Simulation summary

DFT-PBEsol predicts that Ru2CuAl9 [P-3m1] (remark: without LO-TO splitting) has a highest optical phonon frequency at Γ of 418 cm^-1.
WC predicts that fluorite-type SrCl2 [Fm-3m] (+1.2% biaxial strain in the (111) plane) has a calculated smallest direct gap of 5.444 eV. In experiments on unstrained SrCl2 (Fm-3m), the band gap is 7.5 eV.
DFT-PBEsol gives Lu2TeH4 [R-3m] a V/N of 12.3 Å³ per atom.
HSE06+D3(BJ) gives W3MoS5Se3 [P3m1] a V/N of 17.5 Å³ per atom.
MACE-MPA-0 (machine-learned potential) gives HfNbSi2C4 [P3m1] (-1.5% biaxial strain in the (0001) plane) a V/N of 12.7 Å³ per atom.
HSE06+D3(BJ) predicts that Ga4SnGe3Se4 [Cm] (remark: doubtful: it includes the strain energy of another functional's geometry) has an E_mix (ref. GaGeSe and GaSnSe, both R-3m) of 1.099 meV/atom.
DFT-r2SCAN predicts that In2S3 [R-3] (remark: doubtful) has an orientationally averaged electronic relative permittivity εr,∞ of 7.317 and a long-wavelength refractive index n∞ averaged over polarisation directions of 2.705. In the lab, In2S3 (I41/amd) shows an electronic permittivity of 6.5. In the lab, In2S3 (γ, P-3m1) shows a refractive index of 2.84 (300 K, Sb-doped).
HISS+SOC predicts that La3SbBiAs [C2/c] (at 2 GPa) has a V/N of 32.5 Å³ per atom.
SevenNet-l3i5+D3(BJ) (machine-learned potential) gives CdS [R3m] a V/N of 25.3 Å³ per atom. As measured, CdS (F-43m) has a volume of 24.81 Å³/atom (diffraction).
HISS predicts that AuNiO2 [R-3m] (remark: doubtful: the cell isn't fully relaxed) has a near-Fermi-level density of states (DOS, window half-width ≈ 0.4 eV) of 0.232 states/eV per atom, a spin polarization near the Fermi level of 50.97 % and a maximum local spin moment of 1.461 Bohr magnetons.
HSE06+D3(BJ) gives ZrMo2S8 [P-3m1] a calculated smallest direct gap of 1.089 eV.
DFT-r2SCAN predicts that BaMg2O3 [Immm] (at 12 GPa) has a V/N of 12.1 Å³ per atom.
rVV10 gives CdHgO2 [Pmmn] a near-Fermi-level density of states (DOS, window half-width ≈ 0.4 eV) of 0.343 states/eV per atom and a highest Γ-point phonon frequency of the simulation cell of 346.7 cm^-1.
DFT-HSE06 predicts that LaYTe2F2 [P2/m] (remark: doubtful: the cell and its end members may not have kept one structure) has an E_mix (ref. LaTeF and YTeF, both R-3m) of 13.13 meV/atom.
DFT-PBEsol gives Hf3ZrAl2 [P-3m1] a formation energy of -0.30 eV atom⁻¹.
N12-SX gives Ge2BiNbO6 [R3] a calculated bandgap energy of 2.75 eV.
DFT-HSE06 gives B2NP [P3m1] (+3% biaxial strain in the (10-10) plane) (remark: without LO-TO splitting) a highest optical phonon frequency at Γ of 939 cm^-1.
DFT-r2SCAN gives Ag4Al [Immm] a Debye temperature from elastic constants of 238.0 K.
DFT-HSE06 gives MoAs2 [C2/m] (+1.6% biaxial strain in the (001) plane) a near-Fermi-level density of states (DOS, window half-width ≈ 0.2 eV) of 0.217 states/eV per atom, a strain-induced change in total energy of 8.481 meV/atom and an average in-plane stress (σxx + σyy)/2 (tensile > 0) of 5.029 GPa.
DFT-PBEsol predicts that InGaSbP [P4/nmm] (remark: without LO-TO splitting) has a highest optical phonon frequency at Γ of 208 cm^-1.
DFT-HSE06 gives 1T-PdS2 [P-3m1] a calculated bandgap energy of 0.00 eV. In experiments on PdS2 (Pbca), the band gap is 0.7 eV.
DFT-r2SCAN gives LiSr2LaSe4 [P2/m] a crystallographic density Dx of 4.589 g/cm3, a nearest-neighbor distance averaged over all atoms of 3.001 Å, a unit-cell parameter a of 7.417 Å, a cell length b of 4.380 Å, a lattice parameter c of 7.498 Å and a lattice angle β of the conventional cell of 108.9 deg.
DFT-HSE06 gives NaAg2TlCl6 [R3] a calculated bandgap energy of 2.33 eV.
TPSS gives TeO3 [R-3c] (+0.8% biaxial strain in the (10-10) plane) a calculated smallest direct gap of 1.526 eV.